DFT results

alpha-Ca by r2SCAN => bulk modulus B_0 18 GPa; vs experimental value: bulk modulus 16.8 GPa (compressibility)
CuAl2-type AgIn2, at 2 GPa by PBE => cell volume per atom 23 Å3/atom; vs experimental value: AgIn2 (I4/mcm) at ambient pressure: volume 22.17 Å³/atom (diffraction)
Cs2NaYCl6 [Fm-3m] by LDA => calculated direct band gap 5.003 eV
SnCu [P63/mmc], at the lattice parameters of AlCu by PET-MAD-S 1.6 (machine-learned potential) => VRH shear modulus G 61.28 GPa, Young's modulus (Voigt–Reuss–Hill average) 173.0 GPa, c11 413.0 GPa, c12 312.4 GPa, c13 255.8 GPa, c33 458.6 GPa
Al2PAs [P3m1], +3.6% biaxial strain in the (0001) plane by LDA => cell volume per atom 22 Å3/atom
antifluorite Na2S, (001) in-plane biaxial strain of -2% by LDA => calculated direct band gap 2.377 eV
B20 PtAl [P213] by PET-OMAD-S (machine-learned potential) (remark: without LO-TO splitting) => highest optical phonon frequency at Γ 334 cm^-1
RhCuIn2 [P4/mmm] by LDA (remark: doubtful: it includes the strain energy of another functional's geometry) => formation enthalpy -0.2 eV atom⁻¹
CaF2 [Fm-3m], (111) in-plane biaxial strain of +1% by GLLB-SC => directionally averaged hole effective mass (harmonic mean) 1.000 m_0
Ti2Ag [I4/mmm], (001) in-plane biaxial strain of +1.5% by r2SCAN => cell volume per atom 17 Å3/atom
YNiBC [P4/nmm] by r2SCAN => formation enthalpy -0.6 eV atom⁻¹
MgZnO2 [P-6m2], +2% uniaxial strain along [1-100] by rigid-ion Morse (force field) => strain energy per atom 0.855 meV/atom, σ_uniaxial (tensile > 0) 1.319 GPa
ordered In0.5Al0.5N [R-3m] by PBEsol on HSE06 bands+SOC => one-third of the trace of the electron mobility tensor at 300 K 1098 cm² V⁻¹ s⁻¹, electron mobility in the ab plane at 300 K 1045 cm² V⁻¹ s⁻¹, c-axis electron mobility μ_n (300 K) 1203 cm² V⁻¹ s⁻¹, one-third of the trace of the hole mobility tensor at 300 K 73.73 cm² V⁻¹ s⁻¹, mobility of holes parallel to the basal plane at T = 300 K 52.17 cm² V⁻¹ s⁻¹, mobility of holes in the c direction at 300 K 116.8 cm² V⁻¹ s⁻¹
half-Heusler ScNiSb [F-43m], +0.75% biaxial strain in the (001) plane by PBEsol => ρ 6.737 g/cm³, avg. NN distance r_NN 2.623 Å, minimum first-shell distance around Ni 2.623 Å, longest Ni–X distance (X = first-shell neighbor) 2.623 Å, strain perpendicular to the (001) plane -0.430 %
β-Sn by PBEsol+SOC => density of electronic states g(E) within roughly 0.2 eV on either side of the Fermi level 0.464 states/eV per atom, Fermi-surface average of v_F 12.73 10⁵ m/s
LaSn2Pb [P4/mmm] by PBEsol => VRH shear modulus G 29.10 GPa, Young's modulus (Voigt–Reuss–Hill average) 75.09 GPa, maximum phonon frequency at Γ (simulation cell) 139.4 cm^-1, ΔH_mix relative to LaPb3 (Pm-3m) and LaSn3 (Pm-3m) 6.842 meV/atom, Poisson's ratio ν_H in the Hill approximation 0.290, longitudinal acoustic velocity (polycrystalline average) 3.341 km/s
AlBNP [P3m1], uniaxially strained by -1% along [11-20] by LDA => directionally averaged hole effective mass (harmonic mean) 0.402 m_0, strain energy per atom 1.262 meV/atom, σ_uniaxial (tensile > 0) -3.629 GPa
rock-salt NaF, under biaxial strain of +1% in the (001) plane, other dimensions fixed by PBEsol => strain energy per atom 0.850 meV/atom, mean in-plane stress σ_∥ (positive = tensile) 1.151 GPa
Sr2ZnP2 [I4/mmm] by PBEsol => CBM effective mass 0.42 m_0
rock-salt ZrN [Fm-3m] by PBEsol => cell volume per atom 12 Å3/atom; vs experimental value: volume 11.99 Å³/atom (diffraction)
AlBAs2 [P-4m2], (001) in-plane biaxial strain of -1% by PBEsol => CBM effective mass 0.43 m_0
ordered AlSb0.25As0.75 [I-42m] by PBE => directionally averaged hole effective mass (harmonic mean) 0.204 m_0
NiSi2 [Fm-3m], uniaxially strained by -2.25% along [001] by r2SCAN => cell volume per atom 13 Å3/atom; vs experimental value: unstrained NiSi2 (Fm-3m): volume 13.17 Å³/atom (diffraction)
HfNbC2 [P-6m2] by r2SCAN => formation enthalpy -0.3 eV atom⁻¹
alpha-Cr by LDA => cell volume per atom 11 Å3/atom; vs experimental value: volume 11.99 Å³/atom (diffraction)
IrSe2 [P42/mnm] by SevenNet-0 (machine-learned potential) => cell volume per atom 21 Å3/atom; vs experimental value: IrSe2 (Pnma): volume 19.35 Å³/atom (diffraction)
Ti2NbTaN4 [Cmmm] by PBE => density of electronic states g(E) within roughly 0.2 eV on either side of the Fermi level 0.428 states/eV per atom
zinc-blende AlP [F-43m] by PBEsol => bulk modulus B_0 87 GPa; vs experimental value: bulk modulus 95 GPa
MoAl3 [Pm-3m] by SevenNet-0 (machine-learned potential) => min. optical phonon freq. at Γ (imag. as negative) 65.58 cm^-1
CdSe [P63/mmc] by r2SCAN => ρ 6.805 g/cm³, avg. NN distance r_NN 2.858 Å, unit-cell parameter a 4.022 Å, lattice parameter c 6.668 Å, shortest interatomic distance involving Cd 2.858 Å; vs experimental value: CdSe (P63mc): density 5.653 g/cm³
ThCr2Si2-type BaRu2As2 [I4/mmm] by PBEsol => cell volume per atom 21 Å3/atom
MoCoRhCu [I-4m2] by PET-OMat-S (machine-learned potential) => formation enthalpy 0.1 eV atom⁻¹